Computed values

Calculations on In₃NAs₂ [P3m1] (+3% uniaxial strain along [0001], other dimensions held) with v2-sregTM yield a calculated bandgap energy of 0.00 eV.
Calculations on ordered CdTe₀.₅Se₀.₅ [P-4m2] with bond-order (force field) yield a volume per atom of 30.6 A^3/atom.
Calculations on MoP [I41md] with r2SCAN meta-GGA (remark: without LO-TO splitting) yield an ω_max(Γ) of 441 cm-1. When MoP (P-6m2) is measured, the highest zone-centre phonon is 409 cm⁻¹ (single crystal, Raman at room temperature).
With GGA-PBEsol, we obtain for Ru₃AgCu₂ [P4/mmm] a lowest zone-center optical phonon frequency (negative if imaginary) of 76.11 cm-1.